* SrNi2B2N [I4/mmm]: SevenNet-0 (machine-learned potential) (remark: without LO-TO splitting) highest zone-center phonon frequency 842 cm-1
* MgCd3Se2Te2 [Cmm2]: PET-OMat-S (machine-learned potential) (remark: without LO-TO splitting) highest zone-center phonon frequency 256 cm-1
* RbCdAsBr3Cl3 [P1]: DFT-HSE06 (remark: without LO-TO splitting) highest zone-center phonon frequency 237 cm-1
* Hf2MoSiC4 [P3m1]: DFT-HSE06 (remark: without LO-TO splitting) highest zone-center phonon frequency 798 cm-1
* TiIr [Pmma]: DFT-r2SCAN (remark: without LO-TO splitting) highest zone-center phonon frequency 268 cm-1
* rutile SnO2 [P42/mnm], +3% biaxial strain in the (100) plane: DFT-r2SCAN (remark: without LO-TO splitting) highest zone-center phonon frequency 739 cm-1; vs experiment: unstrained SnO2 (rutile, P42/mnm): highest zone-centre phonon 779.5 cm⁻¹ (powder, 80 K, Raman spectroscopy)
* Ta2MoN3 [R32], uniaxial strain ε = -1% along [0001]: DFT-r2SCAN (remark: without LO-TO splitting) highest zone-center phonon frequency 584 cm-1
* PdNiP [P-62m]: DFT-r2SCAN (remark: without LO-TO splitting) highest zone-center phonon frequency 336 cm-1
* Mg2GaSi [Amm2], uniaxial strain ε = -2.25% along [100]: DFT-r2SCAN (remark: without LO-TO splitting) highest zone-center phonon frequency 349 cm-1
* Ta4NiIr7 [C2/m], +1% (001) biaxial strain: DFT-PBEsol (remark: without LO-TO splitting) highest zone-center phonon frequency 202 cm-1
* HfNiGa [I4mm]: DFT-r2SCAN (remark: without LO-TO splitting) highest zone-center phonon frequency 205 cm-1
* AgCuAl2S4 [I-42m]: PET-OMat-S+D3(BJ) (machine-learned potential) (remark: without LO-TO splitting) highest zone-center phonon frequency 458 cm-1